With DFT-r2SCAN, we obtain for K2PtC6Sb2 (P-3m1) a resistivity ρ at 300 K of 24.0 μΩ cm.
Calculations on Sr3OI4 (P-1) with r2SCAN+rVV10 yield a volume of 36.3 Å^3/atom.
Experimentally, Li2Sb (P-62c) has a volume of 19.83 Å³/atom (diffraction). Calculations on Li2Sb (Pmmn) with DFT-PBEsol yield a volume of 19.0 Å^3/atom.
When Zr2Ga (I4/mcm) is measured, the volume is 20.39 Å³/atom (diffraction). Calculations on Zr2Ga (P6_3/mmc) with DFT-PBEsol yield a volume of 19.3 Å^3/atom.
With r2SCAN+D4, we obtain for Si2AsH (Pnma) a volumetric mass density of 2.91 g/cm³ and an E_hull (compound itself excluded from the hull) of 31 meV/atom.
Calculations on PdSnS (P2_13) with DFT-r2SCAN yield a theoretical electronic band gap of 0.20 eV.
Calculations on Bi4Br3 (P-31m) with r2SCAN+rVV10 yield a volume of 37.4 Å^3/atom.
Calculations on AgFeSe2 (Pmc21) with DFT-r2SCAN yield a largest local moment of 3.44 Bohr magnetons, a μ_0M_s of 0.00 T and a ferromagnetic stabilization energy relative to the lowest competing magnetic order of -437 meV per magnetic atom.
Experiment gives BeAl2O4 (Pnma) a band gap of 9.0 eV (approximate value). With DD-RSH-CAM, we obtain for BeAl2O4 (R32) a theoretical electronic band gap of 9.15 eV.
With DFT-PBEsol, we obtain for caustic soda (Cmc2_1) a theoretical direct gap Eg^dir of 3.78 eV.
Calculations on LiAgPdCl6 (P312) with DFT-HSE06 yield a theoretical electronic band gap of 0.87 eV.
Calculations on InHfS3Cl (Pmma) with r2SCAN+rVV10, averaged at 300 K yield a direction-averaged hole mass of 0.52 m0.